Within r2SCAN, InBiTa₂O₈ [P1̄] (+1.6% biaxial strain in the (001) plane) is found to have a calculated bandgap energy of 3.55 eV.
Within QSGW, Ti₂CN₄ [P3̄m1] is found to have a calculated bandgap energy of 2.30 eV.
Cs₂NaAlF₆ [Fm3̄m] was studied in GAM, where its calculated bandgap energy equals 6.68 eV.
Within HSE12, Al₃Ga₂PAs₄ [Imm2] is found to have a calculated bandgap energy of 2.28 eV.
Within r2SCAN+rVV10, Pb₂Cd₂S₃Se [R3̄m] is found to have a calculated bandgap energy of 0.86 eV.
IO₂F (iodyl fluoride) [Cc] was studied in r2SCAN+D3(BJ) (remark: doubtful: it relaxed to a cell whose proportions differ from the given one's by over 8%), where its calculated bandgap energy equals 3.51 eV.
Within PBEsol, ZrHfAg [P4/nmm] (on the lattice of ZrTaAg) is found to have a calculated bandgap energy of 0.00 eV.
Within r2SCAN+rVV10, ZrTi₄Mn [P1̄] is found to have a calculated bandgap energy of 0.00 eV.
ScTeBr [C2/m] was studied in BEEF-vdW, where its calculated bandgap energy equals 1.39 eV.
Within LDA, SrAuSn [P6₃/mmc] (remark: doubtful: it relaxed to a cell whose proportions differ from the given one's by over 8%) is found to have a calculated bandgap energy of 0.00 eV.
Within HSE12, Rb₂MgCl₄ [I4/mmm] is found to have a calculated bandgap energy of 6.66 eV.
Within vdW-DF2, Ti₂ZnGa₃ [R3̄m] (on the lattice of Zr2ZnGa3) is found to have a calculated bandgap energy of 0.00 eV.
InAl3As4 [I-42m] was studied in DD-RSH-CAM, where its calculated bandgap energy equals 2.08 eV.
Within HSE06, AlGa3P2As2 [P3m1] (at 4 GPa) is found to have a calculated bandgap energy of 1.74 eV.
Within HSE06, L10 FePt [P4/mmm] (at 3 GPa) is found to have a calculated bandgap energy of 0.00 eV.
Within HSE06, Zn₂CdSe₂Te [Cmc2₁] is found to have a calculated bandgap energy of 1.94 eV.
Within MS-PBEl, TiCu₃Ga₄ [P4/mmm] is found to have a calculated bandgap energy of 0.00 eV.
Within B3LYP, GaCl (gallium monochloride) [C2/m] (+2.4% shear strain between [100] and [010]) is found to have a calculated bandgap energy of 1.69 eV.
SrBrI [P4/nmm] was studied in evGW0@r2SCAN, where its calculated bandgap energy equals 6.08 eV. Experimentally, SrBrI (Pnma) has an optical gap of 5.7 eV (78 K).
ilmenite-type MgGeO3 [R-3] (+1% uniaxial strain along [0001], other dimensions held) was studied in WC, where its calculated bandgap energy equals 3.92 eV. In the lab, unstrained MgGeO3 (Pbca) shows an optical gap of 5.68 eV (polycrystal, 295 K, diffuse reflectance).
InNiVBr₆ [P312] was studied in PBEsol+DMFT (remark: not the ground state), where its calculated bandgap energy equals 0.00 eV.
ferruccite (sodium tetrafluoroborate) was studied in r2SCAN+D4, where its calculated bandgap energy equals 9.17 eV.
SrMgAu₂Si₂ [P3̄m1] (on the lattice of SrMgCu2Si2) was studied in r2SCAN+rVV10, where its calculated bandgap energy equals 0.00 eV.
Within DD-r2SCANH, Mg4Sn3GeN8 [P1] is found to have a calculated bandgap energy of 3.18 eV.